Crystal	Symmetry	Case	Method	Remark	Result	experimental value
HfTa5W6(001) slab	Immm, #71	6.8 Å film	PET-OMat-S (machine-learned potential)	-	surface energy 2.82 J/m²	-
ilmenite-type ZnSnO3	R-3	Mg substituting for Sn, 1 in 8	DD-RSH-CAM	-	calculated widest gap near the Fermi level 2.554 eV; calculated gap between filled and empty levels 1.733 eV; net spin moment of the cell 2 μB; largest spin moment on one atom 0.554 μB	undoped ZnSnO3 (R-3): optical gap 3.7 eV (at an unstated temperature, by optical absorption)
La3Ir	-	thin (100)-oriented layer, about 11 Å thick	HSE12s	-	density of states within about 0.2 eV of the Fermi level 1.075 states/eV per atom	-
Ti6MoCu(100) slab	I4/mmm, #139	6.4 Å film	MACE-MPA-0 (machine-learned potential)	-	surface energy 1.77 J/m²	-
NbTi5C6	P2/m	-	WC	-	density of states within about 0.4 eV of the Fermi level 0.228 states/eV per atom	-
Zn2Ga3In3	C2/m, #12	-	r2SCAN meta-GGA	-	density of states within about 0.4 eV of the Fermi level 0.369 states/eV per atom	-
Ga6AlSb7	R3, #146	neutral Sb-site vacancy (site 3 of 3), 28-atom cell	optB88-vdW	doubtful	net spin moment of the cell 0.277 μB; largest spin moment on one atom 0.036 μB	-
Ag12Zn3Al	P4/mmm	-	DFT (PBEsol)	-	density of states within about 0.4 eV of the Fermi level 0.293 states/eV per atom	-
Bi3Sb2Te2	C2/m	(100) surface, 7.2 Å film	DFT (PBEsol)	-	surface energy 0.29 J/m²	-
BaWN3	C2/m, #12	substitutional O on the N site (next to 1 N), 1 in 18	r2SCAN meta-GGA	-	substitution energy -0.80 eV	-
Cu4In4SeS7	Imm2	-	r2SCAN meta-GGA	doubtful: the gap is so narrow that the bands may be inverted	mean electron mass 0.07 electron masses	-
LiCu2AgO4	Pmm2, #25	-	OFR2	-	volume 11.2 Å³ per atom	-
Sc3CP	Cmcm	F substituting for C, 1 in 6	r2SCAN meta-GGA	-	lattice constant a 3.545 Å; lattice constant b 11.04 Å; lattice constant c 8.496 Å; mean distance from the doped site to its 6 nearest neighbours 2.416 Å; change in volume per atom -0.100 %	-
AgP3O8(110) slab	C2/m, #12	12.3 Å film	DFT-LDA	-	electron affinity 4.00 eV	-
Hf2Co2Au	P4/mbm	(100) surface, 6.9 Å film	r2SCAN meta-GGA	-	surface energy 2.14 J/m²	-
Pb3Sn2HgTe6	Pm, #6	neutral interstitial H, 24-atom cell	HSE12	-	density of states within about 0.4 eV of the Fermi level 0.164 states/eV per atom	-
V5Sn(100) slab	Cmmm, #65	4.3 Å film	DFT-LDA	doubtful: it includes the strain energy of another functional's geometry	surface energy 2.26 J/m²	-
K2MnH6	Fm-3m, #225	-	HSE06 hybrid DFT	doubtful	hole mass (harmonic mean over directions) 2.909 m_e	-
SrLaCu2Sb2	P-3m1, #164	substitutional K on the La site, 1 in 4	BLYP	-	density of states within about 0.4 eV of the Fermi level 0.347 states/eV per atom	-
Sr2Au(001) slab	Pnnm, #58	6.7 Å film	optB88-vdW	-	work function 2.89 eV	-
K3InBr4	I4/mmm	-	DFT (PBEsol)	-	energy of formation -1.56 eV per atom	-
Au3Sb2	P21/c, #14	substitutional Ga on the Au site (6-fold site), 1 in 18	rev-vdW-DF2	doubtful: it includes the strain energy of another functional's geometry	substitution energy -0.29 eV	-
Tl2Pt2O7 pyrochlore	-	substitutional Ge on the Tl site, 1 in 8	r2SCAN meta-GGA	-	lattice constant a 10.18 Å; mean distance from the doped site to its 8 nearest neighbours 2.304 Å; change in volume per atom -0.248 %	-
Li2ScMnS4	P2/m, #10	substitutional Ti on the Sc site, 1 in 4	r2SCAN meta-GGA	-	lattice constant a 6.193 Å; lattice constant b 3.632 Å; lattice constant c 6.367 Å; mean distance from the doped site to its 6 nearest neighbours 2.448 Å; change in volume per atom -0.605 %	-